Computed values

crystal, space group, case, functional, K0 [GPa], measured
Pt6BeHg2, P-3m1, -, r²SCAN, 166, -
NpMn2, Fd-3m, -, r²SCAN, 67, -
orthorhombic VMnSi4, "Cmmm, no. 65", -, r²SCAN, 202, -
tetragonal RbFe2Cl2F5, "I4/mmm, no. 139", -, r2SCAN+rVV10, 32, -
Cs2AgCoI6, Fm-3m, no spin, r²SCAN, 24, -
monoclinic NiMnO2(OH)2, "P2_1/c, no. 14", -, r²SCAN, 184, -
tetragonal YPd2Ge2, "I4/mmm, no. 139", -, r²SCAN, 124, -
tetragonal RbNaV2O6, "P-4, no. 81", -, r²SCAN, 20, -
orthorhombic CaPtAl2, "Cmcm, no. 63", -, r²SCAN, 68, -
monoclinic RbAuSe2, "P2/m, no. 10", -, r2SCAN+rVV10, 23, -
cubic NiRuP, "F-43m, no. 216", -, r²SCAN, 240, -
IrAsTe, Pca21, -, r²SCAN, 151, -
orthorhombic Rb7Mn8F23, "Amm2, no. 38", -, r2SCAN+U, 63, -
orthorhombic YPt2, "Cmcm, no. 63", no spin, r²SCAN, 155, -
TiNb2Ge2, P4/mbm, no spin, r²SCAN, 176, -
tetragonal Cs2HfBr4F2, "I4/mmm, no. 139", -, r2SCAN+rVV10, 13, -
monoclinic Na2PdAs2, "P2_1/c, no. 14", -, r2SCAN+rVV10, 63, -
m-ZrO2, -, -, r²SCAN, 189, "bulk modulus = 187 GPa (single crystal, average of single-crystal elastic constants from Brillouin scattering)"
tetragonal Re2GaAlGe2, "P4/nmm, no. 129", -, r²SCAN, 206, -
SrPbU2O8, R-3m, -, r2SCAN+rVV10, 153, -
tetragonal PdPtAg2Cd4, "P4/mmm, no. 123", -, r2SCAN+rVV10, 115, -
tetragonal AlSb2O6, "P4_2/mnm, no. 136", -, r²SCAN, 199, -
trigonal LaVO4, "P3_121, no. 152", -, r²SCAN, 40, LaVO4 (P21/c): bulk modulus = 106 GPa (equation of state)
orthorhombic FeNiGe, "Pnma, no. 62", -, r²SCAN, 158, -
cubic LiNbIrSn, "F-43m, no. 216", -, r²SCAN, 164, -
orthorhombic YMoB3, "Cmcm, no. 63", -, GGA-PBE, 208, -
rhombohedral SrSiF6, "R-3m, no. 166", -, r2SCAN+rVV10, 78, -
orthorhombic Li4PtN2, "Immm, no. 71", -, r²SCAN, 53, -
rhombohedral ScTiN2, "R-3m, no. 166", -, GGA-PBE, 238, -
trigonal TiVSb, "P-3m1, no. 164", -, GGA-PBE, 114, -
rhombohedral Li4YCuSn2, "R3m, no. 160", -, r²SCAN, 51, -
orthorhombic ZrOsB, "Pnma, no. 62", no spin, r²SCAN, 222, -